Calculated properties

fluorinated bixbyite In2O3(111), F areal density 3.4 × 10¹⁴ cm⁻², reaction InBr* + F* + HBr(g) → InBr2* + HF(g) at a top In atom (originally bonded to 3 O and 3 F), 1.78 nm² surface cell by rev-vdW-DF2//r²SCAN+rVV10 (remark: not checked against measurements; a state may be metastable) → reaction energy ΔE for taking up the ligand -0.42 eV
monoclinic ZrO2 in P21/c, interstitial O, charge -1, spin 1/2, about C1 symmetry by DD-PBE0 on HSE06 geometries (remark: this charge is never the stable one) → sum of O atomic spin populations 1.04 electrons, sum of Zr atomic spin populations -0.04 electrons
Ca2Rh5B4 in Fmmm, axes a < b < c by r2SCAN → lattice parameter a 5.470 angstrom, unit-cell edge length b 9.774 angstrom, c-axis length 11.199 angstrom; vs measured: a = 5.46, b = 9.727, c = 11.22 Å (diffraction, on the paper's own axes)
gas-phase reaction Ni(CO)4 → Ni(CO)3 + CO by r²SCAN-D4//PBE0-D3(BJ) (remark: this method missed its lab check) → bond-breaking enthalpy at 298 K 137.7 kJ/mol
a-InZnO (In:Zn = 1:3), Zn atom (bonded to 4 O at 1.94 to 2.07 Å), pristine structure from quench run 4 by HSE06 on r²SCAN geometries (remark: such values missed their lab check; a learned potential made the glass; the sign means little, as η is near 1) → C_Q(⁶⁷Zn) -13.1 MHz
the reaction MoCl5* → MoCl4* + Cl* on Mo(110) precovered with 5.3 NH per nm², 1.12 nm² cell by optB88-vdW//rev-vdW-DF2 (remark: the same calculation in rev-vdW-DF2 missed its lab check on clean surfaces' barriers; the layer rearranges into a higher form than its reference, and a lower one may exist; further bonds break past the saddle) → transition-state energy referenced to the vapour-phase reactant -5.76 eV
unmodified HfO2(-111) in the monoclinic phase, ordered monolayer of the phosphonic acid C11H23O3P (R-PO(OH)2 → RPO3H* + H*, R = undec-10-enyl, H* on a surface anion), molecular coverage 2.29 nm⁻², 1 per periodic cell by rev-vdW-DF2 (remark: this kind of calculation missed its lab check; protons moved, so the layer isn't quite the equation's product) → coating thickness t (highest atom of the surface before coating to highest atom of the monolayer, H ignored) 8.3 angstrom
isolated neutral Ge–I atom pair, collision: head-on, energy: CM frame, electronic state: lowest found by scalar-relativistic PBE0 (remark: not checked against measurements) → r_min at 1000 eV 0.660 angstrom, r_min at 3000 eV 0.4677 angstrom
O atom transfer from adsorbed MoO2Br to the Si-terminated Mo3Si(110) surface, leaving MoOBr* by r²SCAN+rVV10//rev-vdW-DF2 (remark: this method puts whole depositions too far uphill) → reaction energy for separately adsorbed reactants and products 0.15 eV
wurtzite BeO in P63mc, C on Be's site by r2SCAN → nearest-neighbour C–O distance, charge state -3 1.38 angstrom, C displacement from the ideal lattice site, charge state -3 1.79 angstrom, nearest-neighbour C–O distance, charge state -4 1.46 angstrom, C displacement from the ideal lattice site, charge state -4 1.75 angstrom
hydroxylated α-Al2O3(0001), with 15.3 bridging OH per nm², F atom (bonded to Hf) of intact adsorbed HfF4, coverage 0.73 per nm² by r²SCAN+rVV10 → d(F–Hf) 1.91 angstrom, height z (z = 0 at the top heavy atom of the adsorbate-free surface) 3.8 angstrom
compacted amorphous SiO2, reaction Si-O + HF → Si-F + H-O of one molecule with one Si-O bond, mean of representative bonds, n = 3 by r²SCAN on r²SCAN+rVV10 geometries (remark: the same calculation in r2SCAN+rVV10 missed its lab check on reaction energies; the glass is a bond-switching model; at some sites the attacked bond doesn't fully break) → ΔrE relative to the infinitely separated molecule and glass, negative if exoergic 0.57 eV
gaseous SnH2(PMe3), name: dihydrido(trimethylphosphine)tin by ωB97X-D3(BJ) → central atom–ligand distance d(Sn–H) 1.774 angstrom, R_Sn–P 2.580 angstrom, hydrogen–tin–hydrogen angle 92 degrees, H–Sn–P angle 83 degrees
clean W(110), reaction [C5H7O2]* + HfCp2Cl2 → Cl* + [C5H7O2]Hf(C5H5)2Cl* (HfCp2Cl2 = dichlorobis(cyclopentadienyl)hafnium) at a full inhibitor layer of acetylacetone (enol) (bound by Hacac → C5H7O2* + ½ H2; 2.7 per nm²), in-plane cell area 1.48 nm², pressure of the gas 10 Pa by transition-state theory on optB88-vdW//r²SCAN+rVV10 (remark: not checked against measurements; an unconfirmed saddle; with estimated vibrations) → log10 of the site-normalised net rate (s⁻¹) at 150 °C, parallel reactions not considered -19.2, log10 of the site-normalised net rate (s⁻¹) at 250 °C, parallel reactions not considered -15.9, log10 of the site-normalised net rate (s⁻¹) at 350 °C, parallel reactions not considered -14.5
clean RuAl(110) surface, C atom (bonded to 3 H and C; one of 2 alike) of intact adsorbed SiH3(NEt2), adsorbed at an areal density of 1.00/nm² by RPBE ΔSCF on r²SCAN+rVV10 geometries (remark: not checked against measurements; at best metastable, as a reacted form is lower) → core-level C 1s binding-energy shift (relative to C bonded to 3 H and C in gaseous SiH3(NEt2), after adding the adsorbate-free surface's work function) -0.96 eV
the third intermediate in the aqueous cleavage of the Ge-Ge bond of GeH2(OH)-GeH3 (a cluster model of germanium) by F⁻, 3 further explicit waters, etchant at 1 mol/L, associative path; at this point: with the bond broken and a new group on the center by ωB97M-V/SMD//B3LYP-D4 → IAO charge on the central Ge atom 1.20 e, IAO atomic charge on the departing Ge atom -0.40 e, Wiberg bond index of the newly formed Ge–F bond 0.51
Ta2Be in I4/mcm, averaged over orientations, single crystal with fully diffuse surfaces by r²SCAN + a Boltzmann size-effect model (remark: not checked against measurements; its bulk resistivity comes from a calculation that missed its lab check) → line resistivity at 295 K (5 nm CD, aspect ratio 1) 56.3 μΩ-cm, line resistivity at 295 K (10 nm CD, aspect ratio 1) 43.4 μΩ-cm, line resistivity at 295 K (20 nm CD, aspect ratio 1) 37.2 μΩ-cm, line resistivity at 295 K (50 nm CD, aspect ratio 1) 33.7 μΩ-cm
RhI2 adsorbed on the Rh(111) surface by RPBE//rev-vdW-DF2 (remark: the same calculation in rev-vdW-DF2 missed its lab check) → reaction energy of formation from solid rhodium, gaseous HI and gaseous H2 -2.13 eV
coherent epitaxial Ru film on Pd(110), overlayer coverage Θ = 1 monolayer by r²SCAN+rVV10 (remark: the slab's magnetism may be an artefact) → work function Φ 4.36 eV, d_min between first-ML atoms and substrate Pd 2.63 angstrom, mean Bader charge per first-layer atom 0.24 e, magnitude of the topmost atomic layer's Hirshfeld magnetic moment per atom (spin only) 2.40 Bohr magnetons, d-band centre of the outermost atomic layer, referenced to the Fermi energy -1.24 eV
Ru interstitial in a-Ru50Ti50, largest interstitial voids as initial sites, relaxed, arithmetic mean over sites by r2SCAN (remark: not checked against measurements; a learned potential made the glass; the glass settled further at some sites) → solution energy relative to bulk Ru -0.36 eV
peroxide center from intrinsic hole trapping (q = +2) in amorphous indium-gallium-zinc oxide with a metal atom ratio of 1:4:1, on atoms within a few Å of an O site at the top of the valence band, originally bonded to Ga at 1.84 Å, Zn at 2.04 Å, Ga at 2.18 Å, In at 2.27 Å by DD-PBE0 (remark: a learned potential made the glass; not checked against measurements, and a related check on crystals missed; one site in one model; includes a lasting rearrangement of the glass) → transition level (2+/0) below Ec 2.32 eV, transition level (2+/0) above Ev 1.69 eV
bare Ru(0001), reaction [C4H4S]* + Ru(tmm)(CO)3 → [C4H4S]Ru(tmm)(CO)2* + CO (Ru(tmm)(CO)3 = tricarbonyl(trimethylenemethane)ruthenium) at a full inhibitor layer of thiophene (bound by thiophene → C4H4S*; 2.5 per nm²), 1.57 nm² cell, gas at 10 Pa by transition-state theory on optB88-vdW//r²SCAN+rVV10 (remark: not checked against measurements; an unconfirmed saddle; the product can fall back, so it assumes a further step that takes 1 s; the separated products may be too high; with estimated vibrations) → log10 of the site-normalised net rate (s⁻¹) at 150 °C, parallel reactions not considered -0.2, log10 of the site-normalised net rate (s⁻¹) at 250 °C, parallel reactions not considered -0.5, log10 of the site-normalised net rate (s⁻¹) at 350 °C, parallel reactions not considered -1.7
(100)-(2×1) Si0.5Ge0.5 with one Cl on each dimer atom, etch step (*Ge)GeCl3 + Cl(g) → *Ge• + GeCl4(g) (Cl• breaking the last Ge-Ge back bond; once the site has reacted with 2 Cl2), starting site geometry: one Ge bound to Cl (2.17 Å), Cl (2.17 Å), Cl (2.18 Å) and Ge (2.57 Å), cell area: 1.22 nm² by HSE06-D3(BJ)//r²SCAN+rVV10 with a CCSD(T) cluster correction (remark: this method missed its lab check on barriers; a lower path may exist; includes the strain of a crowded layer; one random arrangement of the alloy; semilocal DFT tends to lower or remove radicals' barriers) → E(TS) − E(adsorbed state) 0.61 eV, Ea,overall (largest rise from any state to a later one, incl. desorption) 0.61 eV
isolated H adatom on clean β-Si3N4(0001) by r²SCAN+rVV10 (remark: this method missed its lab check on barriers; the surface is metastable, as it has a lower form) → hopping barrier along the easiest diffusion direction 2.266 eV
gaseous BMe2(SiCl3), name: dimethyl(trichlorosilyl)borane by binary-encounter-Bethe (BEB) theory on Hartree-Fock orbitals with an ωB97M-V threshold (remark: not checked against measurements) → electron-impact TICS at 12 eV 0.290 Å², electron-impact TICS at 15 eV 1.78 Å², electron-impact TICS at 20 eV 6.36 Å², electron-impact TICS at 30 eV 12.8 Å², electron-impact TICS at 50 eV 18.1 Å², electron-impact TICS at 70 eV 19.1 Å²
gaseous FeF3⁺, quintet, cation of: iron trifluoride by ωB97X-D3(BJ) → E_ZPE 0.193 eV
gas-phase dissociative electron attachment e⁻ + AlMe2(CH2SiMe3) → AlMe(CH2SiMe3)⁻ + CH3 by PBE0-D3(BJ)//ωB97X-D3(BJ) (remark: not checked against measurements) → Eth (thermochemical, 0 K) 2.48 eV
gas-phase ligand exchange between RhCl(CO)2 and SiH2I2 to form RhI(CO)2 and SiH2ClI by r²SCAN-D4//ωB97X-D3(BJ) (remark: not checked against measurements) → enthalpy change of the reaction at 298 K -41.7 kJ/mol
wurtzite AlN with 33.3% In on the cation sublattice, (0001) film, biaxial strain ε = -2%, one Al32In16N48 quasirandom cell, no domain walls by LDA (remark: not checked against measurements) → C11 349 GPa, C12 156 GPa, C13 114 GPa, C33 379 GPa, C44 79 GPa
5-layer stack of WS2 in AbA BcB AbA BaB CbC stacking, registry given bottom first, anions in caps by rev-vdW-DF2 (remark: not checked against measurements) → van der Waals gap between the facing atomic planes of layers 1 and 2 from the bottom 3.051 angstrom, van der Waals gap between the facing atomic planes of layers 2 and 3 from the bottom 3.050 angstrom, van der Waals gap between the facing atomic planes of layers 3 and 4 from the bottom 3.055 angstrom, van der Waals gap between the facing atomic planes of layers 4 and 5 from the bottom 3.051 angstrom
Pt2Si3 in P63/mmc, #194, after r2SCAN structural relaxation by HSE06 → ρ₀λ product along a (constant mean free path approximation) 11.6 ×10⁻¹⁶ Ω m², product of bulk resistivity and electron mean free path for current along c, with constant mean free path 18.5 ×10⁻¹⁶ Ω m², ρ·λ (constant-MFP model, with ρ taken as 3/Tr σ) 13.2 ×10⁻¹⁶ Ω m²
an isolated pair of neutral Co and Pb atoms, lowest electronic state found, head-on collision, by centre-of-mass energy by scalar-relativistic CCSD(T) (remark: not checked against measurements) → r_min at 300 eV 0.900 angstrom